First-principles data

Crystal & Space group & Case & Functional & Result & experimental value \\
\hline
CsZnP & P-6m2 & - & r2SCAN & calculated minimum direct band gap 1.200 eV & - \\
NaBH4 & Cmcm, orthorhombic & - & HSE06@PBE & calculated minimum direct band gap 7.900 eV & - \\
1T-PtS2 & P-3m1 & +2% biaxial strain in the (10-10) plane & r2SCAN+D3(BJ) & calculated minimum direct band gap 0.988 eV & - \\
K2NiF4-type Ca2GeO4 & - & +1.5% axial strain along [110] at fixed cross-section & r2SCAN & calculated minimum direct band gap 4.293 eV & - \\
NiAs-type MgTe & P63/mmc & - & LC-ωPBE & calculated minimum direct band gap 7.324 eV & MgTe (F-43m): band gap 3.5 eV (quoted in the Experimental column of Table 1) \\
yttrium bismuth copper telluride (YBiCu2Te4) & P2/m, monoclinic & - & GW (G0W0 from HSE06) & calculated minimum direct band gap 1.836 eV; optical transition energy (median) 3.648 eV & - \\
silver gold oxide (Ag3AuO6) & P1, triclinic & - & LDA & calculated minimum direct band gap 0.694 eV & - \\
Be4NaAs2P & C2/m, monoclinic & - & HSE06 & calculated minimum direct band gap 1.792 eV & - \\